First-principles data

At the SevenNet-l3i5 (machine-learned potential) level, Al1 Nb1 O4 (space group P2₁2₁2, orthorhombic) shows an average volume per atom of 10.6 Å^3/atom.

According to DFT-LDA, Cs2 F6 Si1 (space group Fm3̄m, cubic) has an average volume per atom of 17.8 Å^3/atom. As measured, it has a volume of 19.52 Å³/atom (diffraction).

According to GGA-PBEsol, Ge1 Mn3 Si1 (space group R3̄m, rhombohedral) has an average volume per atom of 12.7 Å^3/atom.

According to PET-OMat-S (machine-learned potential), Pb3 S2 Se2 Sn5 Te4 (space group I4mm, tetragonal) has an average volume per atom of 30.9 Å^3/atom.